Calculated properties

(10$\bar{1}$0) LiGaGe-type lithium zinc antimonide surface, 7.7 Å film | DFT (PBE) | ionization energy 4.0 eV
magnesium oxide, neutral magnesium monovacancy (VMg), 54-atom cell, O-rich | DFT-LDA (remark: doubtful: it includes the strain energy of another functional's geometry) | formation energy 2.8 eV
C15 HfW$_2$ (Fd$\bar{3}$m, no. 227), sodium incorporated on the hafnium sublattice (NaHf), 1 in 8 | r2SCAN meta-GGA | substitution energy 4.9 eV
indium phosphide, (110)-cut slab, about 13 Å thick | DFT (PBE) | electron affinity 4.2 eV
ordered Mg$_{0.5}$Cd$_{0.25}$Zn$_{0.25}$O (Cm, no. 8) | r2SCAN meta-GGA | lattice constant a 20.26 Å | lattice constant b 3.080 Å | lattice constant c 5.385 Å
Bi$_4$GeTe$_7$ (P$\bar{3}$m1, no. 164), neutral bismuth monovacancy (VBi) (site 2 of 2), 36-atom cell | rev-vdW-DF2 (remark: doubtful: the moment doesn't fit the electron count, so bands are partly filled on this k-mesh) | net spin moment of the cell 1.378 μB | largest spin moment on one atom 0.169 μB
ordered InSe$_{0.5}$S$_{0.5}$ (P2$_1$/m, no. 11) | HSE06@PBE | calculated smallest direct gap 1.839 eV
FeCo2Ni2Pd3 (Pm) | vdW-DF-cx | density of states within about 0.4 eV of the Fermi level 1.122 states/eV per atom | spin polarisation near the Fermi level -61.11 % | largest spin moment on one atom 2.927 μB
CHf$_2$N (R$\bar{3}$m, no. 166) | DFT (PBEsol) | density of states within about 0.4 eV of the Fermi level 0.217 states/eV per atom
InAlCTe (R3m), (11-20) surface, 7.7 Å film | DFT (PBE) | ionization energy 4.9 eV
ordered Zr$_{0.25}$Ti$_{0.75}$Re$_2$ (P3m1, no. 156) | DFT (PBEsol) | longitudinal speed of sound in a polycrystal 5.021 km/s | transverse speed of sound in a polycrystal 2.217 km/s | elastic Debye temperature 294.4 K
Sc$_9$Al$_2$InN$_{12}$ (scandium aluminum indium nitride) (C2/m, no. 12) | PET-OMat-S+D3(BJ) (machine-learned potential) | formation energy -1.8 eV/atom
ordered Sn$_{0.25}$Ge$_{0.75}$S$_{0.5}$Se$_{0.5}$ (Pm, no. 6), freestanding sheet, 2 layers | HSE06@PBE (remark: doubtful) | ionization energy 5.1 eV
Si3Ge2Sn (P3m1) | DFT (PBEsol) | lowest optical phonon at the zone centre (negative if imaginary) 50.12 cm⁻¹
(11$\bar{2}$0) aluminum oxide surface (R$\bar{3}$, no. 148), 4.8 Å film | PBE+D3(BJ) | electron affinity 3.5 eV; vs experimental value: Al2O3 (phase not stated): electron affinity 1.92 eV
C$_6$GeSn$_5$ (P31m, no. 157) | PET-OMAD-S+D3(BJ) (machine-learned potential) | longitudinal speed of sound in a polycrystal 6.143 km/s | transverse speed of sound in a polycrystal 3.616 km/s | elastic Debye temperature 484.9 K
ilmenite-type lithium niobate | PET-OMAD-S (machine-learned potential) | volume 11 Å³/atom; vs experimental value: volume 11.26 Å³/atom (diffraction)
4H-silicon carbide, neutral carbon monovacancy (VC) (site 2 of 2), 72-atom cell | DFT (PBE) | mean outward shift of the defect site's first shell of neighbours -0.019 Å | largest shift of a host atom 0.036 Å
ordered Mo$_{0.5}$W$_{0.5}$S$_2$, freestanding sheet | DFT (PBE) | ionization energy 5.8 eV
TaNb3, (110) film, about 12 Å thick | DFT (PBEsol) | density of states within about 0.2 eV of the Fermi level 1.325 states/eV per atom
BiSbTe3 (P21/m) | r²SCAN+D3(BJ) | volume 34 Å³/atom
Ag-Cu-In compound AgCuIn$_4$ (I422, no. 97), neutral copper monovacancy (VCu), 24-atom cell, from the pure elements | r2SCAN meta-GGA | formation energy 0.2 eV
HfMoSi (hafnium molybdenum silicide) (Pnma, no. 62), (010) surface, 3.5 Å film | DFT (PBEsol) | mean distance to the nearest neighbour 2.459 Å | distance between the film's outermost nuclei 2.071 Å | shortest distance between two atoms 2.243 Å
Pb$_3$CdSe$_4$ (lead cadmium selenide) (R$\bar{3}$m, no. 166), bismuth incorporated on the lead sublattice (BiPb) (site 1 of 2), 1 in 12 | DFT (PBE) (remark: doubtful: it includes the strain energy of another functional's geometry) | substitution energy 0.8 eV
HfTa$_2$NbC$_4$ (hafnium tantalum niobium carbide) (C2/m, no. 12), neutral niobium-on-tantalum antisite defect (NbTa), 32-atom cell, from the pure elements | vdW-DF (remark: doubtful: it includes the strain energy of another functional's geometry) | formation energy 0.2 eV
NaBiS2 (Fdd2), (100) surface, 6.1 Å film | DFT (PBE) | ionization energy 4.8 eV
Cd$_5$HgS$_6$ (cadmium mercury sulfide) (Cm, no. 8), (010) surface, 18.9 Å film | DFT-LDA (remark: doubtful: it includes the strain energy of another functional's geometry) | surface energy 0.6 J/m2
ordered In$_{0.5}$Sc$_{0.5}$N (Cm, no. 8), neutral nitrogen monovacancy (VN) (site 3 of 6), 36-atom cell, from the pure elements | DFT (PBEsol) | formation energy 2.4 eV
ordered NaAgSb$_2$Se$_{3.5}$S$_{0.5}$ (Cm, no. 8) | r²SCAN+D3(BJ) (remark: doubtful: it includes the strain energy of another functional's geometry) | formation energy -0.5 eV/atom
SnPbGe2F8 (P1) | rVV10 | formation energy -2.3 eV/atom
ordered Mg$_{0.125}$Hg$_{0.375}$Zn$_{0.5}$S (R3m, no. 160) | r2SCAN meta-GGA | volume 22 Å³/atom
AsBC$_2$ (Pmm2, no. 25), neutral carbon-on-boron antisite defect (CB), under +1% of biaxial strain in the (100) plane, 32-atom cell, from the pure elements | DFT (PBE) (remark: doubtful: it includes the strain energy of another functional's geometry) | formation energy 2.6 eV